Q: What does PBE+U give for Ti2ZrHfO8 (Pm, monoclinic) (-0.8% biaxial strain in the (001) plane)?
A: The calculated VBM–CBM gap is 3.61 eV.

Task: estimate the HSE06 result for TiSnSr2O6 (Fm-3m, cubic) (at 15 GPa).
Answer: calculated VBM–CBM gap 5.25 eV

Task: estimate the r2SCAN result for caesium lead bromide (CsPbBr3) (Pm-3m, cubic) (on the lattice of CsPbI3).
Answer: calculated VBM–CBM gap 2.59 eV

Q: What does PBEsol give for SnK5As3 (P21/c, monoclinic) (-0.5% biaxial strain in the (001) plane)?
A: The calculated VBM–CBM gap is 0.59 eV.

Q: What does PBEsol+D3 give for ZnSnO2 (P4mm, tetragonal)?
A: The calculated VBM–CBM gap is 1.38 eV.

Task: estimate the PBE0@PBE result for Sn2ZnCdO6 (R3, rhombohedral) (+0.75% biaxial strain in the (10-10) plane).
Answer: calculated VBM–CBM gap 3.77 eV

Q: What does PBEsol give for Be4HgTe5 (I-4m2, tetragonal)?
A: The calculated VBM–CBM gap is 1.22 eV.

Experimentally, unstrained MgSiN2 (wurtzite-type superstructure, orthorhombic, Pna21) has a band gap of 5.6 eV (powder, X-ray absorption and emission spectroscopy).
Task: estimate the HSE06@PBE result for chalcopyrite MgSiN2 (I-42d) (-1.2% biaxial strain in the (001) plane).
Answer: calculated VBM–CBM gap 4.75 eV

Q: What does PBE give for FeCr5Se3Te3 (P3m1, trigonal) (-0.5% biaxial strain in the (0001) plane)?
A: The calculated VBM–CBM gap is 0.00 eV.

Q: What does PBE give for InCr2LiF8 (I422, tetragonal) (+2.4% biaxial strain in the (001) plane, other dimensions held)?
A: The calculated VBM–CBM gap is 0.38 eV.

Q: What does HSE06 give for PtAsF (P3m1, trigonal) (at 2 GPa)?
A: The calculated VBM–CBM gap is 0.82 eV.

Q: What does PBE give for NiCoFe2 (Pmm2, orthorhombic) (+3.6% shear strain between [001] and [010])?
A: The calculated VBM–CBM gap is 0.00 eV.